| Formula | Space group | Method | Remark | Result | observed |
|---|---|---|---|---|---|
| In2Al2Sb2O7 | P-3m1, No. 164 | hybrid DFT (HSE06) | - | calculated band gap Eg 3.6 eV | - |
| ThAsTe | I4/mmm, No. 139 | r2SCAN+rVV10 | - | E_f -1.4 eV per atom | - |
| CdZn(OH)4 | P-3m1, No. 164 | r2SCAN+rVV10, averaged at 300 K | - | direction-averaged hole mass 1.27 m0 | - |
| CaZrNi2Bi2 | I-42d | r2SCAN+rVV10 | - | E_f -0.6 eV per atom | - |
| Li3Ni2Si2 | R-3m, No. 166 | DFT (r2SCAN) | - | room-temperature resistivity 9 micro-ohm cm | - |
| Nd8Ti9O24S6 | C2/m, No. 12 | DFT (r2SCAN) | - | calculated density 5.16 g/cc; E_compound − E_competing phases 43 meV/atom | - |
| copper(II) selenide (CuSe) | Pa-3, No. 205 | r2SCAN+rVV10 | - | calculated min. direct gap 0.92 eV | - |
| SiCH2Br2 | C2221, No. 20 | r2SCAN+rVV10 | - | atomic volume 19 Å³/atom | - |
| Na2AlRhO4 | C2/m, No. 12 | r2SCAN+rVV10 | - | atomic volume 10 Å³/atom | - |
| RbNa2LuF6 | P42/n, No. 86 | DFT (r2SCAN) | - | atomic volume 16 Å³/atom | - |
| CaBiI | P4/nmm, No. 129 | r2SCAN+rVV10 | - | photon-energy span of the optically clear window above the lowest-lying plasmon mode 0.00 eV; width of the energy window where the principal components of Re ε differ in sign 2.02 eV; CIE 1976 a,b chroma 32; lightness in CIE L*a*b* colour space 73; a* (redness/greenness) 13; colour coordinate b* 29 | - |
| PdP4S3 | I-43m, No. 217 | r2SCAN+rVV10 | without LO-TO splitting | highest Γ-point phonon frequency 529 1/cm | - |
| Pd4Pt5In2Sn | P4/mmm | DFT (r2SCAN) | - | solar absorptance of a flat surface 37 %; plasmonic quality factor −ε1/ε2 at 633 nm 0.17; R(633 nm) 66 %; T_vis (daylight, 10 nm thick film) 15 %; polarization contrast in reflectance at 633 nm 2 points; second-largest principal plasma energy ħω_p as a fraction of the largest 1 | - |
| CsCl-type ScAg | - | r2SCAN+rVV10 | - | atomic volume 20 Å³/atom | volume 19.86 Å³/atom (diffraction) |
| bismuth tantalate (BiTaO4) | P2/c, No. 13 | DFT (r2SCAN) | - | calculated density 9.43 g/cc; E_compound − E_competing phases 30 meV/atom; atomisation energy per atom 6.00 eV per atom | BiTaO4 (phase not stated): density 9.149 g/cm³ (from XRD lattice parameters) |
| PtCdIn | R-3m, No. 166 | DFT (r2SCAN) | - | E_f -0.5 eV per atom | - |
| ScAl4B | P6/mmm, No. 191 | DFT (r2SCAN) | - | net spin moment 0.0 Bohr magnetons per atom | - |
| TlPd2Se3 | P-3m1, No. 164 | r2SCAN+rVV10 | - | calculated density 8.04 g/cc; E_compound − E_competing phases -49 meV/atom; atomisation energy per atom 3.67 eV per atom; N(EF) 0.04 per eV per atom | - |
| K2CdF4 | I4/mmm, No. 139 | DFT (r2SCAN) | - | net spin moment 0.0 Bohr magnetons per atom | - |
| HfTiO | P3m1, No. 156 | phonons alone in PBEsol, at 300 K | - | electron mean free path at 300 K 7.5 nm | - |
| CaIr2P2 | P3221, No. 154 | r2SCAN+rVV10 | - | net spin moment 0.0 Bohr magnetons per atom | - |
| lithium azide (LiN3) | P6/mmm, No. 191 | DFT (r2SCAN) | - | calculated density 1.42 g/cc; E_compound − E_competing phases -6 meV/atom; atomisation energy per atom 4.15 eV per atom; N(EF) 0.38 per eV per atom | LiN3 (monoclinic, C2/m): density 1.83 g/cm³ |
| PbHfO3 | P4mm | DFT (r2SCAN) | - | calculated density 10.08 g/cc; atomisation energy per atom 6.29 eV per atom | - |
| PdRhO2 delafossite | - | phonons alone in r2SCAN, at 300 K | - | electron mean free path at 300 K 19.4 nm | - |